First-principles data

sphalerite zinc monoselenide, -1.5% equibiaxial strain in (001)
functional: PBE
volume: 23.3 Å³ per atom
experiment: unstrained ZnSe (F-43m): volume 22.55 Å³/atom (diffraction)